{"compound": "CaCu2Sn2", "space_group": "C2/m, No. 12", "system": "under uniaxial strain of -1.5% in the [001] direction", "method": "PBEsol", "D(E) averaged from about 0.2 eV below to about 0.2 eV above EF [states/eV per atom]": 0.375, "strain energy [meV/atom]": 1.484, "uniaxial stress σ (positive in tension) [GPa]": -1.438}
{"compound": "LiNbO2", "space_group": "P63/mmc", "method": "r2SCAN+D3(BJ)-ATM", "minimum optical phonon frequency ω_min at the Γ point (imaginary modes negative) [cm-1]": 74.10, "average electronic part of the relative permittivity": 8.264, "static refractive index n(0) averaged over directions": 2.875}
{"compound": "Al5N2P3", "space_group": "R3m, No. 160", "method": "r2SCAN+SOC", "cell volume per atom [A^3/atom]": 16.1}
{"compound": "CaAs3", "space_group": "C2/m", "method": "PBEsol", "heat of formation [eV atom⁻¹]": -0.58}
{"compound": "RhSn2", "space_group": "I4/mcm, No. 140", "method": "r2SCAN", "lattice constant a [angstrom]": 6.432, "c [angstrom]": 5.709, "mass density [g/cm^3]": 9.571, "average nearest-neighbor distance [angstrom]": 2.801, "average distance from Rh to its 10 nearest neighbors [angstrom]": 2.812, "experimental value": "a = 6.41, c = 5.656 Å (diffraction); RhSn2 (CoGe2 type): density 9.39 g/cm³ (low-temperature form)"}
{"compound": "Ba2OsBiO6", "space_group": "R-3, No. 148", "system": "3 GPa", "method": "AM05", "remark": "not the ground state", "net spin moment [μB/atom]": 0.30}
{"compound": "TaW4", "space_group": "I4/mmm, No. 139", "method": "EAM (force field)", "remark": "without LO-TO splitting", "highest-frequency Γ mode without LO–TO splitting [cm-1]": 182}
{"compound": "BaCuAs2", "space_group": "Cmcm, No. 63", "method": "MVS", "D(E) averaged from about 0.2 eV below to about 0.2 eV above EF [states/eV per atom]": 0.275}